Computed values

At the r2SCAN level, the (010) surface of Ti4Ir3 (space group P-1) shows a surface energy σ of 2.05 J/m². According to r2SCAN, cation-ordered rock-salt lithium orthoniobate has a G of 65 GPa and an elastic modulus of 161 GPa. According to r2SCAN+rVV10, Ge(OH)Br (space group P-1) has an E_f of -0.93 eV/atom. According to r2SCAN+rVV10, BiInO4 (space group Cmmm) has a T_vis (daylight, 10 nm thick film) of 75 %, a −ε1/ε2 at 1550 nm of 0.00, a R(1550 nm) of 20 % and a reflectivity difference ΔR between polarisations at λ = 1550 nm of 4 points. According to Boltzmann equation in PET-OMat, on a structure that the potential relaxed and DFT didn't, Ca2VO3 (space group P-3m1) (temperature: 300) has an average phonon broadening relative to mode frequency at 300 K from the BTE with a machine-learning force field of 0.96 %, a relative coherence contribution to the lattice thermal conductivity at 300 K (BTE, machine-learned potential) of 1.13 %, a proportion of heat-carrying phonon scattering due to 4-phonon interactions at 300 K (Peierls-Boltzmann equation, machine-learning force field) of 8.6 % and a mean free path above which phonons carry half of the heat at 300 K (Boltzmann transport, machine-learned potential) of 25.7 nm. According to r2SCAN, the (010) surface of CaYCu3 (space group Cmcm) has a surface energy σ of 0.47 J/m². According to r2SCAN+rVV10, RbZnScTe3 (space group Cmcm) has a bulk elastic modulus of 25 GPa. At the r2SCAN level, arsenopyrite iron sulfarsenide shows a calculated density of 6.34 g/cm^3 and a cohesive energy of 3.86 eV/atom. Experimentally, it has a density of 6.1 g/cm³ (arsenopyrite). According to LAK, rock-salt PbTe (space group Fm-3m) has a volume of 37.8 Å^3/atom. When PbTe (Fm-3m) is measured, the volume is 33.60 Å³/atom (diffraction). At the r2SCAN level, gamma-lead tetragermanate shows a G of 51 GPa and an elastic modulus of 133 GPa. At the r2SCAN+rVV10 level, the (10-11) surface of CoAl6Ge2 (space group P-62m) (spin polarisation off) shows a surface energy σ of 1.20 J/m². At the r2SCAN, Reuss's bound at 300 K level, BaCuN (space group C2/c) shows a bulk modulus (Reuss bound) at 300 K calculated with r²SCAN of 54.7 GPa. At the AMSET (on HSE06's bands) level, PdTeI2 (space group P-1) (wavelength: 850, thickness: 800, diameter: 10, bias: 2.8, gap: HSE06, bands: hse06, hole mobility: 4.9) (remark: with an input set by hand) shows an electron mobility in the photodiode of 48.9 cm²/Vs. According to r2SCAN+rVV10, In4Se3S (space group P6_3mc) has a net magnetic moment μ of 0.00 μB/atom. At the r2SCAN+rVV10 level, the (001) surface of Ba2TeO5 (space group Pnma) shows an ionisation energy of 4.18 eV. At the r2SCAN level, La2MoN3 (space group Immm) shows a bulk elastic modulus of 154 GPa.